Computed values

YRhNi (Imma) | PET-OMat-S (machine-learned potential) | volume per atom 17 Å^3/atom
tetragonal Ba2ZnAl7 (P-4m2, no. 115) | OFR2 | volume per atom 23 Å^3/atom
alpha-stannous sulfide, -2.25% axial strain in the [010] direction | GGA-PBEsol | volume per atom 23 Å^3/atom; vs experimental value: unstrained SnS (Pnma): volume = 24.31 Å³/atom (diffraction)
rhombohedral ordered Mg0.5Zn0.5S (R3m, no. 160) | OFR2 | volume per atom 21 Å^3/atom